Computed values

## Rb₂ZnCl₂Br₂ [I4/mmm]
DFT (PBEsol) results
remark: doubtful
orientationally averaged effective hole mass (harmonic average): 1.846 m0

## Co₂AlSn₂ intermetallic [P-3m1], (10-10) in-plane biaxial strain of +2%, no out-of-plane cell relaxation
hybrid DFT (HSE06) results
D(E) averaged from about 0.2 eV below to about 0.2 eV above EF: 0.257 states/eV per atom
E_strain: 12.59 meV per atom
mean in-plane stress σ∥ (positive = tensile): 6.152 GPa

## CAl4Cl6O [R3m]
r²SCAN+D3(BJ) results
cell volume per atom: 26.2 A^3/atom

## Au₃AsSe₄ [P-43m]
MACE-MPA-0 (machine-learned potential) results
cell volume per atom: 26.8 A^3/atom

## NaYCo4O8 [F-43m], -3% biaxial strain in the (001) plane, other dimensions held
DFT (r2SCAN) results
mean in-plane stress σ∥ (positive = tensile): -12.84 GPa

## CsMgBiCl6 [P312], at 3 GPa
WC results
calculated VBM–CBM gap: 3.78 eV

## Nb₃SnC (niobium tin carbide) [Cmcm]
DFT (r2SCAN) results
cell volume per atom: 16.3 A^3/atom

## gamma-selenium(IV) oxide
MACE-MPA-0+D3(BJ) (machine-learned potential) results
cell volume per atom: 14.4 A^3/atom
experiment: SeO2 (P42/mbc): volume 14.75 Å³/atom (286 K, diffraction)

## RbKSrCr₂O₈ [R3m], +4.5% equibiaxial strain in (0001)
optB88-vdW results
calculated lowest direct bandgap: 2.984 eV

## Ti4C2TeSe [P-6m2]
SevenNet-l3i5 (machine-learned potential) results
remark: without LO-TO splitting
maximum zone-center phonon frequency (no LO-TO splitting): 542 cm⁻¹

## In₃B₃PSb₅ [Pmm2]
DFT (PBEsol) results
D(E) averaged from about 0.4 eV below to about 0.4 eV above EF: 0.342 states/eV per atom

## Sc2S3 [Fddd], +2.4% biaxial strain in the (001) plane
r²SCAN+D3(BJ) results
calculated VBM–CBM gap: 1.31 eV
experiment: Sc2S3 (Fddd): optical gap 2.53 eV (at an unstated temperature, by diffuse reflectance, on a powder)